Simulation summary

ZrOs₂Si₂(001) surface in I4/mmm by DFT (r2SCAN) (remark: on (001), next to Si and Zr) -> E_a(H₂(g) dissociative adsorption, r2SCAN) 0.03 eV, r2SCAN E_act for H₂_ads dissociation 0.34 eV, H₂ dissociation TS energy (r2SCAN) 0.03 eV, DFT-r2SCAN energy of side-by-side H₂ dissociation products -0.24 eV
CaTa2O6 in P-31m by DFT (r2SCAN) -> V/N 13 Å3/atom; vs experiment: CaTa2O6 (Pnma): volume = 12.41 Å³/atom (diffraction)